PbZn₂STe₂ (No. 44) | r2SCAN | density 5.675 g/cm³ | mean distance to the nearest neighbour 2.598 Å | lattice constant a 4.216 Å | lattice constant b 4.455 Å | lattice constant c 19.48 Å | mean distance from the Zn site to its 4 nearest neighbours 2.592 Å
NaAlSe₂ (No. 122) | PET-MAD-S 1.6 (machine-learned potential) | bulk modulus 31 GPa
CuZnHgBTe4 (I-4) | r2SCAN | volume 26.3 Å³/atom
BeSe (No. 164) | rev-vdW-DF2 | mean electron mass 0.49 m_e
C₃H₅NTe₂ (No. 2), under 2 GPa pressure | rVV10 (remark: doubtful) | mean electron mass 0.97 m_e
NiTe₂ (No. 205) | r2SCAN | density 7.965 g/cm³ | mean distance to the nearest neighbour 2.638 Å | lattice constant a 6.397 Å | mean distance from the Ni site to its 6 nearest neighbours 2.638 Å; vs measured: a = 6.374 Å (pyrite, synthesized under high pressure); NiTe2 (hexagonal, P-3m1): density 7.575 g/cm³ (300 K)
BiNiO₃ (No. 161), ε = +2% along [0001], all other strain components zero | r2SCAN | energy relative to the unstrained cell 2.273 meV/atom | uniaxial stress, positive in tension 3.712 GPa
LaGaH4F2 (I4/mmm) | r2SCAN | volume 17.2 Å³/atom
GdSH (P4/nmm), at 2 GPa | r2SCAN | net moment 2.33 μB/atom
tetragonal BaMoO₄, ε = +3% along [100], all other strain components zero | PBEsol | calculated smallest direct gap 3.972 eV; vs measured: unstrained BaMoO4 (I41/a): band gap 4.43 eV (Urbach fit of absorption edge)
CaCoF₆ (No. 166), at the lattice parameters of BaCoF₆ | PBEsol | density of states within about 0.2 eV of the Fermi level 0.791 states/eV per atom | spin polarisation near the Fermi level -99.98 % | largest spin moment on one atom 0.748 μB
HfCo4Zn2Ge (P4/mmm) | PBEsol | volume 12.1 Å³/atom
Ti₃Cu₄ (No. 139) | LDA (VWN) | density of states within about 0.2 eV of the Fermi level 0.632 states/eV per atom
Ta₄TiVFe₂ (No. 123) | r2SCAN (remark: doubtful: a missing or small moment may come from starting with too little spin, or none) | energy of formation 0.01 eV/atom
La₂Bi₂O₄I₃Br (No. 107) | HSE06+D3 | calculated band gap 2.70 eV
CoRh₃Bi₄P₄ (No. 1), -3% (100) biaxial strain | CHGNet 0.3.0 (machine-learned potential) | volume 19.6 Å³/atom
Sb₂InSn (No. 123), -1% (001) biaxial strain | HSE06 | volume 27.8 Å³/atom
C₁₆H₁₂N₈Se₂ (No. 2), under 4.5 GPa pressure | SOGGA | calculated band gap 1.76 eV
NiAs-type TiTe | PBEsol | energy of formation -0.69 eV/atom
Co₃Pd₂Ge₃ (No. 156) | HSE06 | density of states within about 0.2 eV of the Fermi level 0.337 states/eV per atom | spin polarisation near the Fermi level -55.64 % | largest spin moment on one atom 1.984 μB
FeRh₂Al (No. 123) | RPA@PBEsol (remark: doubtful: it includes the strain energy of another functional's geometry) | energy of formation -0.64 eV/atom
SbOBr (No. 129) | LDA | calculated smallest direct gap 2.115 eV
ordered Mg₀.₈₇₅Zn₀.₁₂₅ (No. 187), ε = +1% along [11̄00], all other strain components zero | PBEsol (remark: doubtful) | density of states within about 0.2 eV of the Fermi level 0.330 states/eV per atom
Al₃B₂As₅ (No. 44) | r2SCAN | volume 19.0 Å³/atom
V₅Te₄ (No. 87), under 6 GPa pressure | r2SCAN (remark: doubtful: the run may have ended in a false, metastable or unconverged electronic or spin state) | net moment 0.10 μB/atom
CuAg₅As₂S₈ (No. 5) | PBEsol | volume 21.1 Å³/atom
Cs2CrBr6 (Fm-3m), +1% uniaxial strain along [110] | optB88-vdW | density of states within about 0.2 eV of the Fermi level 1.229 states/eV per atom | spin polarisation near the Fermi level 60.74 % | largest spin moment on one atom 2.506 μB | energy relative to the unstrained cell 0.236 meV/atom | uniaxial stress, positive in tension 0.228 GPa
AgAu₃Bi₄O₈ (No. 44) | r2SCAN | calculated smallest direct gap 1.847 eV
Sc₃UCo₆Ge₂ (No. 156) | PBEsol | volume 13.7 Å³/atom
CrPt₆Sb (No. 123) | r2SCAN | energy of formation -0.25 eV/atom
monoclinic BaBiO₃ (No. 12) | LDA | density of states within about 0.2 eV of the Fermi level 0.094 states/eV per atom
V2CrTe6 (C2/m) | PBEsol+DMFT | largest lasting moment of a d shell in the paramagnet 3.110 μB | largest instantaneous moment of a d shell 3.383 μB